Formula, Symmetry, System, experimental value, Method, Result
B1 GaN, -, -, "GaN (wurtzite, P63mc): density = 6.09 g/cm³ (300 K)", DFT-PBEsol, density 7.386 g/cm³; mean distance to the nearest neighbour 2.111 Å; lattice constant a 4.223 Å; shortest distance from Ga to another atom 2.111 Å
Ag4ClI3, P3m1, +1.5% shear strain between [1-100] and [0001], -, PBE+D3, calculated band gap 1.11 eV
KHfPBr2, P-6m2, -, -, PET-MAD-S 1.6 (machine-learned potential), bulk modulus 42 GPa
Ni8CO, P4/mmm, spins ferromagnetic, -, DFT-PBEsol, formation energy 0.05 eV per atom
Li6EuAl6, C2/m, -, -, PBE+U, largest spin moment on one atom 6.740 μB
alpha-quartz SiO2, -, -1.5% biaxial strain in the (11-20) plane, "unstrained SiO2 (P42/mnm): optical gap = 8.75 eV (single crystal, 290 K, optical absorption threshold)", HSE03, calculated smallest direct gap 7.780 eV
Bi2Se2Te, -, sheet, -, DFT-PBEsol, calculated band gap 1.15 eV
WMoTe4, -, sheet, -, DFT-PBEsol, ionization energy 4.85 eV
LiScBi2O7, C2, -, -, DFT-PBE, volume 14.0 Å³ per atom
Cu3Mg2CdSb4, P-42m, at 6 GPa, -, DFT-PBEsol, density of states within about 0.2 eV of the Fermi level 0.344 states/eV per atom
TaTi3Si4, Pmmm, -, -, PET-OMAD-S (machine-learned potential), bulk modulus 141 GPa
BaSr2Ti3O9, P-3m1, -, -, SevenNet-l3i5 (machine-learned potential), shear modulus (Hill average) 98.81 GPa; Young's modulus (Hill average) 246.9 GPa; elastic constant C11 299.4 GPa; elastic constant C12 99.05 GPa; elastic constant C13 95.58 GPa; elastic constant C33 299.9 GPa